According to BLYP, Pd2CuIn [P3m1] (remark: doubtful) has an average DOS within approximately ±0.4 eV of the Fermi level of 0.707 states/eV per atom.
At the r²SCAN+rVV10 level, BP [P6_3/mmc] shows an arithmetic mean of the Voigt and Reuss shear moduli of 49.56 GPa, a modulus of elasticity (Hill average) of 121.2 GPa, a ΔE relative to P-6m2 of -4.30 meV/atom and a ν (Hill average) of 0.223. Experiment gives BP (F-43m) a shear modulus of 136 GPa, a Young's modulus of 362 GPa (polycrystal, nanoindentation) and a Poisson's ratio of 0.19.
At the PBE+D3 level, alpha-LiFeO2-type LiInO2 ((001)-plane biaxial strain: -2.4%) shows a wavenumber of the lowest-lying optical phonon at the Brillouin zone centre (negative if imaginary) of 120.9 cm^-1.
At the MS2 level, a two-dimensional crystal of ordered W0.5Mo0.5S1.25Se0.75 (ΔL/L_0 = +3.6% along the in-plane direction orthogonal to a shortest lattice vector, other dimensions clamped) shows an average electron effective mass of 0.37 m₀.
At the HSE06@PBE level, BaSnF4 [P4/nmm] (in the unit cell of PbSnF4) shows a computed lowest direct bandgap of 4.273 eV.
At the LDA level, CaMgNH [I41md] (+1.5% biaxial strain in the (100) plane) shows a computed lowest direct bandgap of 1.472 eV.
According to PET-OMat-S (machine-learned potential), zincblende GaN [F-43m] ((110)-plane biaxial strain: +2.4%) has a volume of 12.2 Å³ per atom. Experimentally, unstrained GaN (P63mc) has a volume of 11.52 Å³/atom (diffraction).
According to revPBE+D3(BJ), MgCu2O4 [I4_1/a] has a computed lowest direct bandgap of 0.654 eV.